DFT results

Compound; Symmetry; Case; Theory; Remark; Result; experimental value
RuPdNi2; P4/mmm; -; PBEsol; -; E_f 0.20 eV atom⁻¹; -
MgInAlSe3S; P1; -; optB88-vdW; -; electron band mass 0.22 m_e; -
ordered Mg₀.₂Zn₀.₈Se; I4̄m2, tetragonal; -; r2SCAN; -; computed minimum vertical band gap 2.079 eV; -
Be1 S2 Zn1; P4̄m2, tetragonal; -; PBEsol; -; static dielectric constant κ 8.3; -
Ge1 Si2 Sn3; Imm2, orthorhombic; ε_biax = -1.5% in the (001) plane; r2SCAN; -; cell volume per atom 27.0 Å³ per atom; -
ordered InSb₀.₂₅P₀.₇₅; Pm3̄m, cubic; -; PET-OMAD-S (machine-learned potential); -; E_f 0.06 eV atom⁻¹; -
Ge1 Mo1 P1; P4/nmm, tetragonal; -; r2SCAN; -; cell volume per atom 15.1 Å³ per atom; -
Co1 Fe6 Ni2 Si3; Imm2, orthorhombic; -; SevenNet-0 (machine-learned potential); -; "arithmetic mean of the Voigt and Reuss shear moduli 38.12 GPa; E_VRH 106.8 GPa; ω_max(Γ) of the simulation cell 343.7 cm-1; energy relative to the composition-weighted average of Fe₂CoSi and Fe₂NiSi in their F4̄3m forms -4.474 meV atom⁻¹; Hill-averaged Poisson ratio 0.400; longitudinal wave velocity of the polycrystalline aggregate 5.550 km/s"; -
alpha′-Ag3In; Pm-3m; +0.5% uniaxial strain along [111]; AM05; doubtful: the k-mesh, or the interpolation on it, may be too coarse; "E_strain 0.049 meV atom⁻¹; stress along the uniaxial loading direction (positive for tension) 0.292 GPa"; -
zinc-blende ZnS; F-43m; -3% biaxial strain in the (111) plane; PET-MAD-S 1.6 (machine-learned potential); -; "E_strain 17.60 meV atom⁻¹; average in-plane normal stress (+ tensile, − compressive) -5.003 GPa"; -
HfFe5; F-43m; at 5 GPa; LDA; -; cell volume per atom 11.7 Å³ per atom; -
Cu1 Fr5 O2 Te1; P4/mmm, tetragonal; ε_biax = -1% in the (110) plane; HISS; without LO-TO splitting; highest-frequency Γ mode without LO–TO splitting 624 cm-1; -
TiNi2P2; I4/mmm; -; r2SCAN; -; ρ0λ along c 20.55 10⁻¹⁶ Ω m²; -
Cd1 Te3 Zn2; Cmc2₁, orthorhombic; -; Stillinger-Weber (force field); without LO-TO splitting; highest-frequency Γ mode without LO–TO splitting 273 cm-1; -
Hf2 S2 Se4 Ti1; P3m1, trigonal; -; MGGAC; -; computed band gap 0.39 eV; -
B1 F1 Te1; Amm2, orthorhombic; -; PBEsol+D3(BJ); "doubtful: it relaxed to a cell whose proportions differ from the given one's by over 8%; without LO-TO splitting"; highest-frequency Γ mode without LO–TO splitting 1281 cm-1; -
Bi2 Ca1 Cd1 K2; P4̄m2, tetragonal; -; HSE06; -; "lattice parameter a 5.070 Å; cell length c 8.598 Å; mass per unit volume 4.873 g/cc; mean NN distance 3.333 Å; Bi–neighbour distance averaged over the 4 closest atoms 3.136 Å"; -
Li2 Rb2 S1 Se1; P4mm, tetragonal; -; HSE06; -; computed minimum vertical band gap 3.580 eV; -
Pt1 S4 Sn1; Imma, orthorhombic; lattice parameters set to SnPtSe₄ values; GW (G0W0 from r2SCAN); -; computed band gap 1.85 eV; -
Cu3 In1 Mg2; Cmmm, orthorhombic; -; optB88-vdW; doubtful: it includes the strain energy of another functional's geometry; E_f -0.08 eV atom⁻¹; -
Ca1 Se4 Te1 Zn4; Imm2, orthorhombic; strained +4.5% in shear between [100] and [010]; r2SCAN; -; static dielectric constant κ 9.8; -
ordered BaS₀.₅Te₀.₅; R3m, rhombohedral; -; mBEEF; -; computed band gap 3.01 eV; -
Ga2Al2P3Sb; R3m; -; PBEsol; -; "lowest optical-branch frequency at the BZ center (negative for an imaginary mode) 48.28 cm-1; mean κ_lat (T = 300 K) 18.11 W/m·K; κL (⊥ c, 300 K) 21.71 W/m·K; isotropic average of the lattice thermal conductivity tensor at 300 K in the absence of isotopic disorder 18.52 W/m·K"; -
H1 I2 K1; I4/mcm, tetragonal; -; PBEsol; -; "lowest optical-branch frequency at the BZ center (negative for an imaginary mode) 26.22 cm-1; average high-frequency dielectric constant 3.662; orientationally averaged refractive index in the long-wavelength limit 1.914; birefringence Δn (ne − no) -0.307"; -
Co1 Fe1 Ni4 Ta2; Cmmm, orthorhombic; -; r2SCAN; -; Fe–neighbour distance averaged over the 12 closest atoms 2.587 Å; -
ordered InP₀.₈Sb₀.₂; R3m, rhombohedral; -; optB86b-vdW; -; cell volume per atom 27.7 Å³ per atom; -
Co2 Pd1 Pt5; I4/mmm, tetragonal; -; HSE06; without LO-TO splitting; highest-frequency Γ mode without LO–TO splitting 232 cm-1; -
Br1 F1 Rb1; I4/mmm, tetragonal; -; PET-MAD-S 1.6 (machine-learned potential); -; "arithmetic mean of the Voigt and Reuss shear moduli 9.45 GPa; E_VRH 24.93 GPa; C11 34.43 GPa; C12 14.59 GPa; C13 11.84 GPa; C33 68.04 GPa"; -
Ag2 Au1 In1; P4/mmm, tetragonal; -; r2SCAN; -; "C13 82.71 GPa; C33 118.0 GPa; C44 28.24 GPa; Hill-averaged Poisson ratio 0.402"; -
Ag1 In2 Li1 Te4; I4̄, tetragonal; -; vdW-DF3-opt1; -; computed band gap 0.76 eV; -
Cl2 Mg3 Te2; I2₁3, cubic; -; PBEsol+D3; -; electron band mass 0.66 m_e; -
B20 nickel monosilicide; -; +1.2% [111] uniaxial strain; HSE06; -; cell volume per atom 11.2 Å³ per atom; unstrained NiSi (Pnma): volume 12.15 Å³/atom (diffraction)